Formula & Space group & Functional & Remark & Computed band gap [eV] & measured \\
\hline
lithium zinc nitride (LiZnN) & F$\bar{4}$3m, cubic & r2SCANh & - & 1.78 & band gap = 1.91 eV (at an unstated temperature) \\
MnO$_{6}$Pb$_{2}$Te & Fm$\bar{3}$m, cubic & r²SCAN & - & 0.90 & - \\
Br$_{9}$P$_{2}$Rb$_{3}$ & P$\bar{3}$m1, trigonal & HSE06 & - & 2.04 & - \\
potassium sodium telluride (K$_{2}$Na$_{4}$Te$_{3}$) & I4/mmm, tetragonal & DD-r2SCANH with spin-orbit coupling & - & 3.53 & - \\
Ca2CdSnS4 & Pmmm & HSE06 & - & 0.50 & - \\
Mn7 O12 Y1 & Im$\bar{3}$ & r²SCAN & - & 0.00 & - \\
BeF$_{6}$Si & Imm2, orthorhombic & HSE06 & - & 9.56 & - \\
double perovskite Ba$_{2}$NaO$_{6}$Re & - & r²SCAN & - & 2.35 & - \\
Ca$_{2}$SeTe & P6$_{3}$/mmc, hexagonal & HSE06 & - & 2.35 & - \\
yttrium manganese telluride (Y$_{3}$MnTe$_{6}$) & R3, rhombohedral & PBE & - & 0.00 & - \\
tungsten platinum indium phosphide (W$_{2}$Pt$_{6}$In$_{2}$P) & P4/mmm, tetragonal & r²SCAN & - & 0.00 & - \\
C$_{4}$Ca$_{3}$N$_{2}$ & P1, triclinic & r²SCAN & - & 2.61 & - \\
Br1 O3 Se1 Tm1 & P2$_{1}$/m & HSE06 & 4f levels left out & 5.47 & - \\
B$_{2}$GaLiO$_{5}$ & Pna2$_{1}$, orthorhombic & DD-r2SCANH with spin-orbit coupling & - & 9.15 & - \\
calcium magnesium cadmium phosphide (CaMg$_{4}$CdP$_{4}$) & P$\bar{3}$m1, trigonal & HSE06 & - & 1.67 & - \\
LiSr$_{2}$Rh intermetallic & Fm$\bar{3}$m, cubic & HSE06 & - & 0.00 & - \\
Hf$_{2}$Ni$_{2}$Bi intermetallic & P4/mbm, tetragonal & r²SCAN & - & 0.00 & - \\
cubic RbGeBr3 & Pm-3m & HSE06 & - & 0.74 & RbGeBr3 (perovskite): band gap = 2.74 eV \\
silver gold bromide (AgAuBr$_{2}$) & C2/m, monoclinic & HSE06 & - & 2.47 & - \\
Gd4MnFeCl2 & P3m1 & PBE & - & 0.00 & - \\
Li$_{5}$N$_{3}$Si & Imm2, orthorhombic & HSE06 & - & 3.64 & - \\
ISb & C2/m, monoclinic & HSE06 & - & 1.34 & - \\
FNSr$_{2}$ & Fd$\bar{3}$m, cubic & DD-r2SCANH with spin-orbit coupling & - & 3.18 & - \\
ruthenium zinc phosphide (Ru$_{3}$ZnP$_{2}$) & P$\bar{4}$m2, tetragonal & r²SCAN & - & 0.00 & - \\
iron oxide (FeO) & C2/c, monoclinic & HSE06 & - & 2.29 & - \\
lead fluoride (PbF$_{2}$) & Fm$\bar{3}$m, cubic & r2SCANh & - & 5.68 & band gap = 5.84 eV (298 K, reflectance) \\
Ti2RhSi2 & P4/mbm & r²SCAN & - & 0.00 & - \\
Cs3SbS2F4 & Pc & HSE06 & - & 2.58 & - \\
magnesium manganese selenide (MgMnSe$_{2}$) & P$\bar{4}$m2, tetragonal & r²SCAN & - & 2.89 & - \\
La$_{3}$SbTe$_{3}$ & R3c, rhombohedral & HSE06 & - & 0.98 & - \\
AgBr$_{6}$Sb & R$\bar{3}$, rhombohedral & HSEsol & - & 1.27 & - \\
MnO2 & C2/m & r2SCAN+U & - & 1.98 & MnO2 (β, P42/mnm): band gap = 0.26 eV \\